Calculated properties

Q: What does r2SCAN give for K4Ta4Si3O18 [P-43m]?
A: The atomic volume is 13.7 Å^3/atom.

Task: estimate the r2SCAN result for La2GeMoO8 [I-4].
Answer: atomic volume 13.7 Å^3/atom

Q: What does r2SCAN give for Li2PtH2 [I4/mmm]?
A: The atomic volume is 9.8 Å^3/atom.

Q: What does r2SCAN give for NaAlF4 [Cmcm]?
A: The atomic volume is 11.7 Å^3/atom.
In the lab, it shows a volume of 11.84 Å³/atom (diffraction).

Task: estimate the r2SCAN result for NiCuBe2 [Fm-3m].
Answer: atomic volume 9.1 Å^3/atom

Task: estimate the r2SCAN result for Ti3OsIr2Ga3 [P-62m].
Answer: atomic volume 15.0 Å^3/atom

Task: estimate the r2SCAN+rVV10 result for LaMgSb2 [P4/nmm].
Answer: atomic volume 27.9 Å^3/atom

Q: What does r2SCAN give for La2Th [P-3m1]?
A: The atomic volume is 35.3 Å^3/atom.

Q: What does r2SCAN give for Zr3Sn [I4/mmm]?
A: The atomic volume is 22.6 Å^3/atom.
As measured, Zr3Sn (Pm-3n) has a volume of 22.31 Å³/atom (diffraction).

Task: estimate the HSE06 result for PtGeAs [P2_1/c].
Answer: atomic volume 18.0 Å^3/atom

Task: estimate the r2SCAN+rVV10 result for cubic GeSe.
Answer: atomic volume 21.9 Å^3/atom
In experiments on GeSe (Pnma), the volume is 22.57 Å³/atom (diffraction).

Task: estimate the r2SCAN+rVV10 result for Rb4AuCl3 [P4/mmm].
Answer: atomic volume 30.3 Å^3/atom

Task: estimate the r2SCAN result for ThOsTe3 [Cmcm].
Answer: atomic volume 25.8 Å^3/atom

Task: estimate the r2SCAN+rVV10 result for SrNiSb [P-6m2].
Answer: atomic volume 24.9 Å^3/atom

Task: estimate the r2SCAN result for Re3BeAlSi4 [Cm].
Answer: atomic volume 12.7 Å^3/atom

Q: What does r2SCAN give for MgAs2P2 [P2_1/c]?
A: The atomic volume is 21.6 Å^3/atom.